CaB2C2 (space group I4/mcm); PET-OMAD-S (machine-learned potential); atomic volume: 10 A^3/atom
Ge2Pd5Y2 (space group P4/mmm, #123); DFT-PBEsol; atomic volume: 17 A^3/atom
NiPdSn2 (space group P-3m1, #164); MACE-MPA-0 (machine-learned potential); atomic volume: 19 A^3/atom
ordered Ga0.4Al0.6As (space group Cm, #8); DFT-PBEsol; atomic volume: 23 A^3/atom
AuBa4Rh2Zn (space group P-6m2, #187); DFT-PBEsol; atomic volume: 36 A^3/atom
Al2PrSi2 (space group P-3m1, #164); DFT-PBEsol; atomic volume: 20 A^3/atom
Sn14SiC (space group I-42m); PET-OMat-S (machine-learned potential); atomic volume: 32 A^3/atom
N3YZr2 (space group I4/mmm, #139); SevenNet-l3i5 (machine-learned potential); atomic volume: 13 A^3/atom
Nb8Ru (space group I4/mmm); PET-OMat-S (machine-learned potential); atomic volume: 18 A^3/atom
TiW (space group Cmme); DFT-PBEsol; atomic volume: 16 A^3/atom
AsBa2BiH2Mg2 (space group P21/m, #11); PET-OMAD-S (machine-learned potential); atomic volume: 24 A^3/atom
As8CdLa4Zn (space group I-42m, #121); DFT-r2SCAN; atomic volume: 25 A^3/atom
chalcopyrite-type GeP2Zn; mBEEF; atomic volume: 20 A^3/atom [lab value: volume 20.05 Å³/atom (diffraction)]
Zr4Cu4Si3GeAs4 (space group I-42m); DFT-r2SCAN; atomic volume: 16 A^3/atom
I2Nb5Se24Ta (space group Cccm, #66); PET-OMat-S (machine-learned potential); atomic volume: 29 A^3/atom
Ni2PtZr2 (space group P4/mbm, #127); DFT-PBEsol; atomic volume: 15 A^3/atom
Ag2Pd3Sn (space group Cmmm, #65); DFT-PBEsol; atomic volume: 16 A^3/atom
AgCdIn2NaS6Zn (space group Pm, #6); PET-MAD-S 1.6 (machine-learned potential); atomic volume: 24 A^3/atom
ClCuI2 (space group P21/m, #11); DFT-r2SCAN; atomic volume: 31 A^3/atom
CsCaHF2 (space group P4/mmm); revTPSS; atomic volume: 19 A^3/atom
C5Ta4W (space group C2/m, #12); MACE-MPA-0 (machine-learned potential); atomic volume: 11 A^3/atom
RuTa5W4 (space group P4/mmm, #123); DFT-PBEsol; atomic volume: 16 A^3/atom
Mg3Pd4Sb (space group C2/m); DFT-r2SCAN; atomic volume: 16 A^3/atom
Al2AuMg8 (space group Immm, #71); BEEF-vdW; atomic volume: 21 A^3/atom